Simulation summary

| formula | symmetry | system | functional | remark | result | observed |
|---|---|---|---|---|---|---|
| orthorhombic tridymite (SiO2) | C2221 | (110) surface, 13.1 Å film | PBEsol | - | electron affinity 4.85 eV | SiO2 (amorphous): electron affinity = 0.9 eV (298 K) |
| Th3P4-type trihafnium tetranitride | - | oxygen-for-nitrogen substitution, 1 in 16 | WC | doubtful: it includes the strain energy of another functional's geometry | substitution energy -1.71 eV | - |
| monoclinic Mo2SbS2 | P21/m | - | PBE | - | density of states within about 0.4 eV of the Fermi level 0.336 states/eV per atom | - |
| W4S5Te3 | Cm | - | LDA | - | calculated widest gap near the Fermi level 0.681 eV; calculated gap between filled and empty levels 0.681 eV | - |
| tetragonal In4SbAs2P | P-42m | - | PET-OMat-S+D3(BJ) (machine-learned potential) | - | volume 29.4 Å³ per atom | - |
| GeO2 | I41/amd | neutral Ge vacancy, 30-atom cell, Ge-rich | PBE | - | formation energy 10.81 eV | - |
| cubic ZnAl3(1 1 1) surface | Pm-3m | 13.9 Å film | PBE | - | surface energy 0.73 J/m² | - |
| GaAlS3 | C2/m | (100) surface, 22.7 Å film | PBE | - | surface energy 0.16 J/m² | - |
| trigonal Al2GaAs2P | P3m1 | - | PET-MAD-S 1.6 (machine-learned potential) | - | volume 22.1 Å³ per atom | - |
| Si4GeSn3 | R3m | neutral Si vacancy (site 3 of 4), 32-atom cell | PBE | - | density of states within about 0.4 eV of the Fermi level 0.160 states/eV per atom | - |
| MnP-type nickel monosilicide(1 0 0) surface | - | 7.7 Å film | PBE | - | surface energy 2.07 J/m² | - |
| orthorhombic NiIrSi2(1 1 0) surface | Pmm2 | 6.7 Å film | PBEsol | - | mean distance to the nearest neighbour 2.323 Å; distance between the film's outermost nuclei 4.673 Å; shortest distance between two atoms 2.244 Å | - |
| rhombohedral ordered Al1.5Ga0.5O3 | R3 | tin-for-aluminum substitution (site 2 of 3), 8.33% Sn | PBEsol | - | calculated widest gap near the Fermi level 3.225 eV; calculated gap between filled and empty levels 0.000 eV | Al1.5Ga0.5O3 (alloy, R-3c): band gap = 7.88 eV (film, XPS energy-loss onset) |
| Ag2Mg | - | (001)-oriented film, about 10 Å thick ({0001} on the underlying hexagonal axes) | PBE+D3 | - | work function 4.15 eV | - |
| Pd | Fm-3m | - | PBE | - | lattice constant a 3.944 Å; density 11.52 g/cm³; mean distance to the nearest neighbour 2.789 Å; mean distance from Pd to its 12 nearest neighbours 2.789 Å | a = 3.89 Å (cubic), density = 12 g/cm³ (near STP) |
| orthorhombic PtRu3(1 0 0) surface | Imm2 | 4.1 Å film | LDA | doubtful: it includes the strain energy of another functional's geometry | surface energy 3.47 J/m² | - |